Computed values

Co4P6N12O (I-43m) was studied in GGA-PBEsol (remark: not the ground state), where its maximum spin magnetic moment on a single atom equals 2.466 Bohr magnetons. Within r²SCAN, MnAg2Sn (Fm-3m) is found to have a maximum spin magnetic moment on a single atom of 4.180 Bohr magnetons. VPd2LiO4 (No. 129) was studied in PBE+U, where its maximum spin magnetic moment on a single atom equals 1.920 Bohr magnetons. Pu2O3 (P-3m1) (+2.4% uniaxial strain along [11-20]) was studied in r²SCAN, where its maximum spin magnetic moment on a single atom equals 4.333 Bohr magnetons, its strain energy Es equals 3.365 meV/atom and its uniaxial normal stress (compression negative) equals 3.136 GPa. Experiment gives Pu2O3 (P-3m1) an ordered moment of 0.6 μB (for Pu, below 19 K, by neutron diffraction, on a polycrystal). CuSr2F8 (No. 12) was studied in GAM, where its maximum spin magnetic moment on a single atom equals 0.496 Bohr magnetons. Within mBEEF, MnLaSbO6 (No. 149) ((0001)-plane biaxial strain: +2%, cell clamped out of plane) is found to have a maximum spin magnetic moment on a single atom of 2.840 Bohr magnetons. VPSe (No. 71) (+2.25% isotropic strain within the (001) plane) was studied in HSE, where its maximum spin magnetic moment on a single atom equals 1.245 Bohr magnetons. NiRbCsI5 (No. 44) was studied in optPBE-vdW, where its maximum spin magnetic moment on a single atom equals 0.640 Bohr magnetons. Within DD-RSH-CAM, CuC4N6 (No. 136) (using the MnC4N6 cell parameters) is found to have a maximum spin magnetic moment on a single atom of 0.873 Bohr magnetons. Experiment gives unstrained CuC4N6 (Pnnm) an ordered moment of 1.05 μB (powder, for Cu). TaFePb2O6 (No. 25) (+1% uniaxial strain parallel to [001]) was studied in HSE (remark: not the ground state), where its maximum spin magnetic moment on a single atom equals 4.216 Bohr magnetons. Measurements on unstrained TaFePb2O6 (alloy, R3m) find an ordered moment of 3.08 μB (for Fe, 10 K, neutron powder diffraction). Within N12, AlPrBaO4 (No. 42) (remark: doubtful: it relaxed to a cell whose proportions differ from the given one's by over 8%) is found to have a maximum spin magnetic moment on a single atom of 1.924 Bohr magnetons. RuSrTeO6 (No. 163) was studied in SCAN0, where its maximum spin magnetic moment on a single atom equals 1.614 Bohr magnetons. Within HSE, URb2F6 (No. 189) is found to have a maximum spin magnetic moment on a single atom of 1.967 Bohr magnetons. Within EV93, Co3VSe6 (No. 148) is found to have a maximum spin magnetic moment on a single atom of 1.697 Bohr magnetons. Within GGA-PBEsol, Hf2UO6 (No. 12) is found to have a maximum spin magnetic moment on a single atom of 1.982 Bohr magnetons. CrSeBr (C2/m) (spins 120° spiral) was studied in r²SCAN+rVV10, where its maximum spin magnetic moment on a single atom equals 2.828 Bohr magnetons and its energy relative to the ferromagnetically initialized state equals 71.83 meV per Cr atom. Within HSE, Rh2MnSeO8 (No. 10) (using the MnRh2TeO8 cell parameters) is found to have a maximum spin magnetic moment on a single atom of 3.017 Bohr magnetons. Within r²SCANh, H6VO3F3 (R3m) is found to have a maximum spin magnetic moment on a single atom of 1.869 Bohr magnetons. Within HSE, C12H14MnN4O14 (No. 2) is found to have a maximum spin magnetic moment on a single atom of 4.205 Bohr magnetons. Within HSE, CoBaSe2O8 (No. 148) (moments aligned ↑↑↓) is found to have a maximum spin magnetic moment on a single atom of 2.729 Bohr magnetons and a ΔE with respect to the parallel-spin start of 1.398 meV per Co atom. Ga4Cd2Ni2Lu3 (No. 59) was studied in GGA-PBE, where its maximum spin magnetic moment on a single atom equals 0.000 Bohr magnetons. MnPb4Se2Te3 (No. 107) (+2.4% isotropic strain within the (001) plane) was studied in HSE (remark: not the ground state), where its maximum spin magnetic moment on a single atom equals 4.665 Bohr magnetons, its strain energy Es equals 11.89 meV/atom and its mean in-plane normal stress in the tension-positive convention equals 2.383 GPa. Within GGA-PBEsol, MoSrF6 (No. 225) (remark: doubtful) is found to have a maximum spin magnetic moment on a single atom of 1.234 Bohr magnetons. Within TASK, WMn3O6 (No. 148) (-1.5% uniaxial strain parallel to [11-20]) (remark: not the ground state) is found to have a maximum spin magnetic moment on a single atom of 4.595 Bohr magnetons. Experimentally, unstrained WMn3O6 (Ni3TeO6-type, R3) has an ordered moment of 4.2 μB (for Mn, 5 K, neutron powder diffraction). Pd5VTe (No. 123) (+1.5% uniaxial deformation along [001], cell otherwise fixed) was studied in HSE, where its maximum spin magnetic moment on a single atom equals 1.945 Bohr magnetons. Within SCAN, MnCuO2 (No. 2) (+2% isotropic strain within the (001) plane) is found to have a maximum spin magnetic moment on a single atom of 3.689 Bohr magnetons. In experiments on unstrained MnCuO2 (triclinic low-temperature crednerite (C-1 setting), P-1), the ordered moment is 3.03 μB (for Mn, 4 K, neutron powder diffraction). FeAc2NaO6 (No. 225) was studied in r²SCAN+rVV10 (remark: not the ground state), where its maximum spin magnetic moment on a single atom equals 2.470 Bohr magnetons. Ti2CrSiC4 (No. 156) was studied in HSE12s, where its maximum spin magnetic moment on a single atom equals 2.492 Bohr magnetons. VLiPO5 (No. 12) was studied in HSE03, where its maximum spin magnetic moment on a single atom equals 1.021 Bohr magnetons. Mn3STe2 (No. 44) (using the Zn3STe2 cell parameters) was studied in HSE, where its maximum spin magnetic moment on a single atom equals 4.501 Bohr magnetons. Within B1WC, AlCoLa3S7 (No. 173) (ferromagnetic configuration) is found to have a maximum spin magnetic moment on a single atom of 2.461 Bohr magnetons. Bi2FeNaO6 (No. 146) was studied in r²SCAN, where its maximum spin magnetic moment on a single atom equals 4.070 Bohr magnetons.